PET-OMat-S+D3(BJ) (machine-learned potential) gives beta-cristobalite SiO2 [I-42d] a volume per atom of 14.7 A^3/atom. As measured, SiO2 (P3221) has a volume of 12.56 Å³/atom (diffraction).

r2SCAN gives Cr5Ru3 [P4/mmm, #123] a volume per atom of 12.3 A^3/atom.

LDA gives chalcopyrite MgSiAs2 [I-42d] a volume per atom of 22.8 A^3/atom.

r2SCAN+rVV10 gives S3SeTe4Zr4 [P3m1, #156] a volume per atom of 27.7 A^3/atom.

PBEsol gives Nb5Ru3 [P4/mmm, #123] a volume per atom of 16.0 A^3/atom.

PBEsol gives As5Ga6InSb2 [Imm2, #44] (-1% biaxial strain in the (001) plane) a volume per atom of 24.8 A^3/atom.

r2SCAN gives Ba2SSe3Te2 [Fmm2, #42] a volume per atom of 31.1 A^3/atom.

PBEsol+U predicts that Ba2NiO6Pd [P3m1, #156] has a volume per atom of 13.8 A^3/atom.

PET-OMAD-S (machine-learned potential) predicts that In2GaBP4 [Pmm2] has a volume per atom of 20.0 A^3/atom.

HSE06 predicts that Ge2Pt2STe [P2_1, #4] has a volume per atom of 18.8 A^3/atom.

HSE06 gives AlAs4B2Ga [Pm, #6] a volume per atom of 18.1 A^3/atom.

r2SCAN gives Mo4Nb2W3 [P-3m1, #164] (+1% biaxial strain in the (0001) plane) a volume per atom of 16.3 A^3/atom.

BEEF-vdW predicts that ReRh2 [Cmcm, #63] (+2% biaxial strain in the (010) plane) has a volume per atom of 14.7 A^3/atom.

PBEsol gives Cd4SeTe3 [P3m1, #156] a volume per atom of 32.6 A^3/atom.

PBEsol gives Cu2GaInTe4 [I-4, #82] (+1.5% biaxial strain in the (110) plane) a volume per atom of 28.7 A^3/atom.

PBEsol predicts that BCl2KO3Zn2 [R32, #155] (-0.75% biaxial strain in the (0001) plane) has a volume per atom of 20.4 A^3/atom.

PET-MAD-S 1.6 (machine-learned potential) predicts that Al5AsP3Sb [R3m, #160] has a volume per atom of 22.6 A^3/atom.

r2SCAN gives Sr6AgN [C2/m] a volume per atom of 40.2 A^3/atom.

PBEsol gives InGa2N2As [Imm2] a volume per atom of 15.9 A^3/atom.

PBEsol gives zinc zirconate [R-3, #148] a volume per atom of 11.6 A^3/atom.

HISS predicts that Ag2AsCuS4 [I-42m, #121] has a volume per atom of 21.2 A^3/atom.

r2SCAN predicts that HfSi6TaTi [P2, #3] has a volume per atom of 14.8 A^3/atom.

PET-MAD-S 1.6 (machine-learned potential) gives Cl2Cs2I2Mg [I4/mmm, #139] (-1.5% uniaxial strain along [100]) a volume per atom of 37.0 A^3/atom.

PBEsol predicts that Ag2SiTe4Zn [I-4, #82] has a volume per atom of 28.9 A^3/atom.

PBEsol predicts that Sc2AlN3 [Immm] (at 6 GPa) has a volume per atom of 10.0 A^3/atom.

GFN1-xTB (tight binding) predicts that Si3Sn [P-6m2, #187] has a volume per atom of 24.2 A^3/atom.

r2SCAN gives BaLaPd2Sb2 [P-3m1, #164] a volume per atom of 27.9 A^3/atom.

GAM gives AlCuZn [Ama2, #40] a volume per atom of 14.1 A^3/atom.

r2SCAN+D3(BJ) predicts that antimony selenobromide [P3m1, #156] has a volume per atom of 29.8 A^3/atom.

MACE-MPA-0 (machine-learned potential) predicts that Ag2GeHgS4 [I-42m, #121] has a volume per atom of 23.9 A^3/atom.

r2SCAN+SOC predicts that Al3PdZr2 [R-3m, #166] has a volume per atom of 17.3 A^3/atom.

r2SCAN predicts that Li2Ga [Cmcm] (+2% uniaxial strain along [010]) has a volume per atom of 15.4 A^3/atom. Measurements on unstrained Li2Ga (Cmcm) find a volume of 15.83 Å³/atom (diffraction).